* half-Heusler HfCoSb (F-43m): r²SCAN+rVV10 average volume per atom 18.1 A^3/atom
* LaAgSb2 (P4/nmm): RPBE cell length a 4.468 Å, unit cell dimension c 11.124 Å [expt.: a = 4.391, c = 10.848 Å (tetragonal ZrCuSi2-type, powder XRD)]
* rock-salt AgBr (Fm-3m): RPBE high-frequency dielectric constant 5.39 [expt.: electronic permittivity = 4.6]
* Rb (Im-3m): PBEsol average volume per atom 86.4 A^3/atom [expt.: volume = 88.70 Å³/atom (90 K, diffraction)]
* chalcopyrite ZnSnP2 (I-42d), geometry: r2SCAN: r²SCAN with independent particles and HSE06's gap, where absorption reaches 1 per μm calculated opt. band gap 1.72 eV [expt.: band gap = 1.45 eV (chalcopyrite, 300 K, direct, undoped)]
* stibnite (Sb2S3): rev-vdW-DF2 longitudinal sound speed c_l 3.37 km/s, transverse sound speed c_T 1.90 km/s, T_D 209 K [expt.: Debye temperature = 310 K (orthorhombic)]
* chalcopyrite CdSnP2 (I-42d): r²SCAN0 cell length a 5.908 Å, unit cell dimension c 11.519 Å [expt.: a = 5.9 Å]
* CdCl2-type NiCl2: MACE-MPA-0 (a learned potential that was trained on PBE), at its own relaxed structure and not DFT's formation enthalpy -0.59 eV atom⁻¹ [expt.: formation enthalpy = -305.3 kJ/mol (298 K)]